DFT results

formula, space group, case, method, remark, result, experiment
ordered GaTe0.25Se0.5S0.25, P3m1, -, SevenNet-0+D3(BJ) (machine-learned potential), -, compression modulus 28 GPa, -
IrRhCu6, P-6m2, -, DFT (PBEsol), -, V/N 12.1 Å3/atom, -
ordered Na0.5Rb0.5Au, Fm-3m, -, DFT (PBEsol), -, density of states within about 0.2 eV of the Fermi energy 0.076 states/eV per atom; arithmetic mean of the Voigt and Reuss shear moduli 3.50 GPa; Young's modulus E in the Hill approximation 10.15 GPa; second-order elastic constant C11 39.44 GPa; second-order elastic constant C12 30.98 GPa; second-order elastic constant C44 3.09 GPa, -
YScAlN3, Pmmm, -, DFT (PBE), -, V/N 11.8 Å3/atom, -
RuCo, R-3m, lattice parameters set to RuIr values, DFT (PBEsol), -, magnetization M 0.81 Bohr magnetons per atom, -
Ba2SrTi3O9, Pmm2, +2% uniaxial strain along [010], rigid-ion Morse (force field), doubtful; without LO-TO splitting, highest Γ-point phonon frequency 695 cm⁻¹, -
Ag3Cu3In2, Pmm2, under uniaxial strain of -2% in the [100] direction, DFT (PBEsol), -, V/N 16.5 Å3/atom, -
CrF3, R-3c, nonmagnetic calculation, PBEsol+U, doubtful: it includes the strain energy of another functional's geometry, energy referenced to the state obtained from a ferromagnetic (FM) initial guess 3256 meV per Cr atom, -
GaAl2As3, P3m1, -, MACE-MPA-0 (machine-learned potential), without LO-TO splitting, highest Γ-point phonon frequency 337 cm⁻¹, -
In2PI, P-6m2, at 4 GPa, rev-vdW-DF2, -, volumetric change -22.07 %, -
Fe5NiO8, R-3m, biaxially strained by +0.5% in the (0001) plane, DFT (PBE), not the ground state, "degree of spin polarisation around E_F -17.03 %; maximum site-projected spin moment 3.763 μ_B; average in-plane normal stress (+ tensile, − compressive) 1.629 GPa", -
GeBi4Te7, P-3m1, -, r2SCAN meta-GGA, -, electron band mass 0.13 m_0, "electron mass 0.27 m_e (298 K, conductivity mass, strongly degenerate n-type, plasma-edge reflectivity)"
CuCrO2, C2/m, -, DFT (PBEsol), -, V/N 10.5 Å3/atom, CuCrO2 (R-3m): volume 10.91 Å³/atom (diffraction)
WMo2, Fmmm, -2% biaxial strain in the (100) plane, EAM (force field), -, V/N 15.4 Å3/atom, -
MnCo3, P4/mmm, biaxially strained by +2% in the (001) plane, DFT (PBE), -, "density of states within about 0.2 eV of the Fermi energy 1.070 states/eV per atom; average Fermi velocity 2.007 10⁵ m/s; degree of spin polarisation around E_F -62.09 %; maximum site-projected spin moment 3.157 μ_B; energy relative to the unstrained structure 5.137 meV/atom; average in-plane normal stress (+ tensile, − compressive) 3.590 GPa", "unstrained Co0.75Mn0.25 (alloy, Fm-3m): ordered moment 0.6 μB (for Co, average moment)"
NbSSe, -, "2D sheet, in-plane ε_xx = ε_yy = +2%", DFT (PBEsol), -, density of states within about 0.2 eV of the Fermi energy 0.936 states/eV per atom; energy relative to the unstrained structure 10.05 meV/atom; mean in-plane 2D stress (positive = tensile) 2.545 N/m, -
Co, Fm-3m, -, RPBE, -, density of states within about 0.2 eV of the Fermi energy 1.190 states/eV per atom; average Fermi velocity 3.701 10⁵ m/s; degree of spin polarisation around E_F -74.53 %; arithmetic mean of the Voigt and Reuss shear moduli 93.28 GPa; Young's modulus E in the Hill approximation 240.7 GPa; second-order elastic constant C11 265.2 GPa, "Young's modulus 199.7 GPa (β (fcc), 298 K), C11 225 GPa (298 K); Co (P63/mmc): shear modulus 80 GPa (298 K)"
ordered Mg0.8Cd0.2O, I4/mmm, lattice parameters set to Mg4ZnO5 values, PW91, -, calculated E_gap 1.80 eV, -
ordered Hf0.5Zr0.5SiO4, I-4, -, MS2, -, calculated E_g (direct) 4.808 eV, -
Y2AuAlSe5, P3m1, -, DFT (PBEsol), -, density of states within about 0.2 eV of the Fermi energy 0.135 states/eV per atom, -
IrCo2Ni, P-6m2, lattice parameters set to FeCo2Ni values, DFT (PBEsol), -, density of states within about 0.2 eV of the Fermi energy 1.330 states/eV per atom; average Fermi velocity 2.737 10⁵ m/s; degree of spin polarisation around E_F -17.55 %; maximum site-projected spin moment 1.485 μ_B; directionally averaged bare plasma frequency 6.139 eV; Drude plasma frequency for light polarized in the basal plane 6.599 eV, -
CuPt-ordered In0.5Ga0.5P, R3m, -, DFT (PBEsol), -, calculated E_g (direct) 0.659 eV, "band gap 1.8 eV (spontaneously ordered sample, approximate value)"
Ni2HfTiO6, R3, +1.6% biaxial strain in the (0001) plane, r2SCAN meta-GGA, -, magnetization M 0.40 Bohr magnetons per atom, -
NiSi2, P-3m1, on the lattice of NiAl2, DFT (PBE), doubtful, average Fermi velocity 7.726 10⁵ m/s, -